Simulation summary

Compound  Symmetry  Case  Functional  Remark  Result  measured
IrAgNi2Al4  I4mm, tetragonal  -  r²SCAN-L  -  calculated band gap 0.0 eV  -
PbSnSe2  Amm2, orthorhombic  +2% uniaxial strain along [010]  rev-vdW-DF2  -  elastic strain energy 1.757 meV per atom; tension-positive uniaxial stress 1.104 GPa  -
MgFePd6  P4/mmm, tetragonal  -1% biaxial strain in the (001) plane  PBEsol+DMFT  -  largest long-lived d-shell local moment in the paramagnetic state 2.922 μB; largest instantaneous d-shell moment m_inst 3.043 μB  -
wurtzite-stannite Cu2CdGeS4  Pmn21  +0.5% biaxial strain in the (010) plane  HSE06  -  V/N 20 Å³/atom  unstrained Cu2CdGeS4 (Pmn21): volume = 19.85 Å³/atom (diffraction)
Hf4GaC3  P6_3/mmc, hexagonal  -  MACE-MPA-0 (machine-learned potential)  -  bulk elastic modulus 178 GPa  -
chalcopyrite AgGaS2  I-42d  +1.6% biaxial strain in the (110) plane  PBEsol  -  average electron effective mass 0.13 m₀  -
W2CrMn  Fm-3m, cubic  on the lattice of Nb2CrMn  WC  -  near-Fermi-level density of states (DOS, window half-width ≈ 0.2 eV) 0.920 states/eV per atom; Fermi velocity averaged over the Fermi surface 2.991 10⁵ m/s; largest local spin magnetic moment μ_spin 0.000 μB  -
Cu2In2SiGeSe8  C2, monoclinic  -  r2SCAN  -  formation energy -0.5 eV atom⁻¹  -
AuCu3-type YSn3  Pm-3m  -  r2SCAN  -  min. optical phonon freq. at Γ (imag. as negative) 63.45 cm-1  -
m-LaNbO4  -  -  r2SCAN  doubtful  hole effective mass (harmonic mean over directions) 1.850 m₀  -
Ag2Bi2O2SSe  P4mm, tetragonal  -  rev-vdW-DF2  without LO-TO splitting  highest phonon wavenumber at q = 0 (without LO–TO splitting) 409 cm-1  -
BaSrTi2O6  Pmm2, orthorhombic  -  PBEsol  -  V/N 12 Å³/atom  -
Nb2MoSe6  C2/m, monoclinic  -  r²SCAN+D3(BJ)  doubtful  near-Fermi-level density of states (DOS, window half-width ≈ 0.2 eV) 0.284 states/eV per atom  -
Cu4Zn5  I4/mmm, tetragonal  -  PET-MAD-S 1.6 (machine-learned potential)  doubtful: it relaxed to a cell whose proportions differ from the given one's by over 8%  formation energy -0.1 eV atom⁻¹  -
ZrAgGa  P63/mmc  -  PET-OMat-S (machine-learned potential)  -  formation energy -0.3 eV atom⁻¹  -
Ti3MoCu3  R3m  -  r2SCAN  -  formation energy 0.2 eV atom⁻¹  -
C6H6BFO2  P2_1/c, monoclinic  -  HSE06+D3  -  calculated band gap 4.9 eV  -
Hf2Pd3Au4  C2/m, monoclinic  -  HISS+SOC  -  calculated band gap 0.0 eV  -
Cu2Ga4S6IBr  P1, triclinic  -  PBEsol  -  average electron effective mass 0.20 m₀  -
HfSeHBr  R3m, rhombohedral  -  LDA  without LO-TO splitting  highest phonon wavenumber at q = 0 (without LO–TO splitting) 1301 cm-1  -
CoAl2  Fddd  -  MACE-MPA-0 (machine-learned potential)  -  formation energy -0.4 eV atom⁻¹  -
SnWSSe3  Pm, monoclinic  -  MS-B86bl  -  calculated band gap 0.0 eV  -
V3MoC4  Imma, orthorhombic  -  PBEsol  -  near-Fermi-level density of states (DOS, window half-width ≈ 0.4 eV) 0.557 states/eV per atom; highest zone-center phonon frequency of the computed cell 696.3 cm-1; E − E(P4/mmm ordering) -6.450 meV per atom  -
Zr2IrNi3Si4  P-4m2, tetragonal  +1% biaxial strain in the (001) plane, other dimensions held  r2SCAN  -  near-Fermi-level density of states (DOS, window half-width ≈ 0.2 eV) 0.359 states/eV per atom  -